Compound  Symmetry  System  Method  Remark  Result  experimental value
SrGaGe  P63/mmc  (10-13) surface  DFT-r2SCAN  -  workfunction 3.40 eV  -
YBi24Ga7O48  Cm  -  r2SCANh  -  total magnetic moment per atom 0.00 μB per atom  -
Ho2MgTe4 (holmium magnesium telluride)  Fd-3m  H interstitial defect (H(i))  the study of a defect in DD-RSH-CAM (with r2SCAN+rVV10's lattice and size correction)  -  formation energy of interstitial H⁺ with the Fermi level at the valence band maximum (DD-RSH-CAM, H2 gas reference) 0.85 eV  -
N2O4  Im-3  -  r2SCAN+rVV10  -  density ρ 1.50 g/cc; energy above the convex hull of competing phases 41 meV atom⁻¹; E_coh 3.69 eV per atom  N2O4 (solid, Im-3): density = 1.979 g/cm³ (78 K)
Mg3RhSn  Cmcm  neutral Mg vacancy  DFT-PBEsol  -  vacancy-induced Δμ_tot 0.00 μB  -
rock-salt InP  Fm-3m  B interstitial defect (B(i))  DFT-r2SCAN  sensitive to the k-mesh  B binding energy (one added atom) -0.51 eV  -
TmNi2Ge2  I4/mmm  (103) surface  RPBE  -  ΔE_ads of undissociated CO2 at the RPBE level -0.70 eV  -
Hf15Ge16Sb  Cm  -  DFT-PBEsol  -  computed Eg 0.00 eV  -
Ca7TiSn4Se16 (calcium titanium tin selenide)  C2/m  -  DFT-r2SCAN  -  density ρ 4.43 g/cc; energy above the convex hull of competing phases 60 meV atom⁻¹; E_coh 4.01 eV per atom  -
Pr2SiN3  Cmce  (021) surface  DFT-r2SCAN  -  workfunction 2.39 eV  -
Ti2Ge3Si  C2221  compare: mixture  RPBE against the same mixture relaxed again  -  RPBE energy relative to the mixture of competing phases 46 meV atom⁻¹  -
HfZr3Mo8O32 (hafnium zirconium molybdenum oxide)  C2  (100)-oriented surface  DFT-r2SCAN  -  surface energy 0.58 J/m^2  -
keutschite (AgCu2AsS4)  -  -  DD-r2SCANH with spin-orbit coupling  -  lowest direct band-to-band transition energy minus band gap in DD-r2SCANH 0.00 eV  -
intermetallic Ni4AuAl3  P4/mmm  (113)-oriented surface, spin-unpolarized  DFT-r2SCAN  perhaps lowered by a distortion  surface energy 1.82 J/m^2  -
CaMnSi (calcium manganese silicide)  P4/nmm  -  DFT-r2SCAN  -  highest magnetic moment on any atom 3.75 μB; magnetic polarization J 0.00 T; magnitude of the spin polarisation of the Fermi-level density of states 0.00 %; energy advantage of parallel spin alignment over the best alternative arrangement -300 meV per magnetic atom  ordered moment = 3.3 μB (for Mn, roughly, by neutron diffraction)
Ti2S (titanium sulfide)  Pnnm  -  a learned potential, at 300 K with vibrations, on a structure that the potential relaxed and DFT didn't  -  volume at room temperature from a machine-learned potential including vibrational effects 14.71 Å^3/atom  volume = 14.72 Å³/atom (diffraction)